Calculated properties

formula; space group; functional; result; experiment
Rb2MoO4 (rubidium molybdate); No. 12; HSE06; calculated smallest direct gap 6.10 eV; -
LiBeSO4F; No. 5; HSE06; "calculated smallest direct gap 8.67 eV; volumetric mass density 2.37 g/cm^3; decomposition energy (negative if stable) 33 meV per atom"; -
MgBa2F6; No. 225; r2SCAN0; "calculated smallest direct gap 9.97 eV; volumetric mass density 5.23 g/cm^3; decomposition energy (negative if stable) 65 meV per atom"; -
monoclinic MnLi2O3; -; HSE06; calculated smallest direct gap 4.17 eV; optical gap = 2.03 eV (roughly, at an unstated temperature, from the optical absorption edge)
scheelite-type thorium germanate; -; HSE06; calculated smallest direct gap 6.02 eV; -
KGeCl3 (potassium germanium chloride); No. 19; HSE06; calculated smallest direct gap 4.79 eV; -
TaAlMg2O6; No. 146; PBE; calculated smallest direct gap 4.61 eV; -
Cu3TlS2; No. 12; HSE06; calculated smallest direct gap 1.32 eV; -